Computed values

Pt
functional: DFT-PBE
volume per atom: 16 Å3/atom
measured: volume = 15.09 Å³/atom (diffraction)

VWGe4 (P4/mmm)
functional: DFT-PBE
volume per atom: 15 Å3/atom

AgCuSn₂ (P3̄m1)
functional: DFT-PBEsol
volume per atom: 20 Å3/atom

D0c AlPt₃
functional: PET-OMAD-S (machine-learned potential)
volume per atom: 15 Å3/atom

antifluorite Na₂Se (Fm3̄m), +3% equibiaxial strain in (001)
functional: r2SCAN+D3(BJ)
volume per atom: 26 Å3/atom
measured: unstrained Na2Se (Fm-3m): volume = 26.31 Å³/atom (diffraction)

A15 AuTa₃
functional: DFT-PBE
volume per atom: 18 Å3/atom
measured: volume = 17.78 Å³/atom (diffraction)

Au, +1% equibiaxial strain in (001)
functional: PW91
volume per atom: 18 Å3/atom
measured: unstrained Au (Fm-3m): volume = 16.96 Å³/atom (diffraction)

B2 AlRh (Pm3̄m)
functional: DFT-r2SCAN
volume per atom: 13 Å3/atom

HgTe (F-43m)
functional: PBEsol+D3(BJ)
volume per atom: 33 Å3/atom
measured: volume = 33.85 Å³/atom (diffraction)

cubic AsB, at a pressure of 4 GPa
functional: GFN1-xTB (tight binding)
volume per atom: 13 Å3/atom
measured: AsB (F-43m) at ambient pressure: volume = 13.63 Å³/atom (diffraction)

Al₂RuTa (I4/mmm)
functional: DFT-PBE
volume per atom: 15 Å3/atom

CaSn (Cmcm)
functional: DFT-PBE
volume per atom: 31 Å3/atom